Computed values

Q: What does evGW0@r²SCAN give for CsYHgSe3 [Cmcm] (+0.75% uniaxial strain along [010])?
A: The calculated band gap is 2.7 eV.
Measurements on unstrained CsYHgSe3 (orthorhombic, Cmcm) find a band gap of 2.54 eV (single crystal, (001) face, measured on (001) crystal face).

Task: estimate the WC result for delta-Al3Ni2.
Answer: calculated band gap 0.0 eV

Q: What does r2SCAN meta-GGA give for Ti5Pt [Cmmm] (+3% uniaxial strain along [010])?
A: The calculated band gap is 0.0 eV.

Task: estimate the HSE06+D3(BJ) result for C30H15IN9 [P1] (at 1 gigapascals) (remark: doubtful: a missing or small moment may come from starting with too little spin, or none).
Answer: calculated band gap 0.0 eV

Q: What does HSE12 give for bismuth dioxide (BiO2) [I41/amd]?
A: The calculated band gap is 0.0 eV.
Measurements on BiO2 (C2/c) find an optical gap of 2.0 eV (at an unstated temperature).

Task: estimate the sX-LDA result for Sn2GeTe6 [P-3m1].
Answer: calculated band gap 0.0 eV

Q: What does HSE06 hybrid DFT give for ordered Sn0.25Ge0.75S0.5Te0.25Se0.25 [Cm] (at 1 gigapascals)?
A: The calculated band gap is 0.2 eV.

Task: estimate the DFT-LDA result for ZrAu3 [Pmmn] (biaxially strained by -1.5% in the (010) plane).
Answer: calculated band gap 0.0 eV

Task: estimate the r²SCAN+D3(BJ)-ATM result for Ti3Ru3IrPt2Sn3 [Imm2] (+1.5% uniaxial strain along [100]).
Answer: calculated band gap 0.0 eV

Task: estimate the HSE06+D3(BJ) result for C8H8BrNO2 [P21] (under +6.75% shear between [100] and [010]).
Answer: calculated band gap 3.3 eV

Q: What does HSE06 hybrid DFT give for cobalt oxyfluoride (CoOF) [P41212] (remark: not the ground state; doubtful)?
A: The calculated band gap is 0.5 eV.

Q: What does HSE06 hybrid DFT give for ordered Rb0.5K0.5AgCl3 [P-1] (at 4 gigapascals)?
A: The calculated band gap is 0.0 eV.

Q: What does HSE06 hybrid DFT give for MoPt2 [Immm] (biaxially strained by -1% in the (010) plane)?
A: The calculated band gap is 0.0 eV.

Q: What does BEEF-vdW give for ordered InSb0.5As0.5 [P-6m2]?
A: The calculated band gap is 0.0 eV.
As measured, InSb0.5As0.5 (alloy, zinc blende, F-43m) has a band gap of 0.11 eV (film, 5 K, magneto-infrared transmission).

Q: What does HSE06 hybrid DFT give for Pb5Sn2Se7 [Immm]?
A: The calculated band gap is 0.4 eV.

Q: What does HSE12 give for Li2CdSiS2Se2 [Cc] (-1.5% biaxial strain in the (001) plane)?
A: The calculated band gap is 3.5 eV.

Task: estimate the BEEF-vdW result for HfSnTe4 [P-3m1] (at 8 gigapascals).
Answer: calculated band gap 0.0 eV

Task: estimate the evGW0@r²SCAN result for thortveitite (scandium disilicate) [C2/m] (at 10 gigapascals).
Answer: calculated band gap 8.1 eV

Q: What does rSCAN give for Ag3Cu2NiSn2 [R3m] (at 16 GPa)?
A: The calculated band gap is 0.0 eV.

Task: estimate the HSE06 hybrid DFT result for BaMgAg2Au3 [C2].
Answer: calculated band gap 0.0 eV

Task: estimate the r²SCAN+SOC result for Zr4Pd5In [P4/mmm].
Answer: calculated band gap 0.0 eV

Task: estimate the rMS-RPBEl result for Ta3CuAu2Zn6 [Cmmm].
Answer: calculated band gap 0.0 eV

Task: estimate the DFT (PBEsol) result for La4Co3Zn [Pmm2] (on the lattice of La4Pt3Zn).
Answer: calculated band gap 0.0 eV

Task: estimate the HSE06 hybrid DFT result for sodium tantalate (NaTaO3) [Pm-3m] (in the NaUO3 lattice).
Answer: calculated band gap 3.0 eV
When unstrained NaTaO3 (perovskite, Pnma) is measured, the band gap is 4.0 eV (powder, solid-state synthesis at 850 °C).

Q: What does HSE06 hybrid DFT give for NbSTe [F-43m]?
A: The calculated band gap is 0.0 eV.

Q: What does r2SCAN meta-GGA give for Ni3AgCu2Sn2 [R3m]?
A: The calculated band gap is 0.0 eV.

Q: What does DFT (PBEsol) give for 33R-silicon carbide?
A: The calculated band gap is 1.9 eV.
In the lab, it shows a band gap of 3.0 eV (33R, 4.2 K).

Q: What does TPSS give for 3R-ScCuO2?
A: The calculated band gap is 2.3 eV.
Experimentally, it has an optical gap of 3.88 eV (3-layer polytype, powder, UV-vis absorption spectra).

Q: What does DD-r²SCANH give for C6H9N3S2 [P21] (+3% biaxial strain in the (001) plane)?
A: The calculated band gap is 4.4 eV.

Task: estimate the rev-vdW-DF2 result for ilmenite-type LiNbO3 [R-3] (+5.4% shear strain between [1-100] and [0001]).
Answer: calculated band gap 4.0 eV
When unstrained LiNbO3 (R3c) is measured, the optical gap is 3.85 eV (single crystal, congruent composition, absorption edge at 322 nm).

Task: estimate the r2SCAN meta-GGA result for t-hafnium oxide (ε = +1.6% along [110], all other strain components zero).
Answer: calculated band gap 5.1 eV
In experiments on unstrained HfO2 (phase not stated), the band gap is 5.8 eV (approximate).

Task: estimate the r2SCAN meta-GGA result for La2Fe17 [R-3m] (biaxially strained by +1% in the (0001) plane).
Answer: calculated band gap 0.0 eV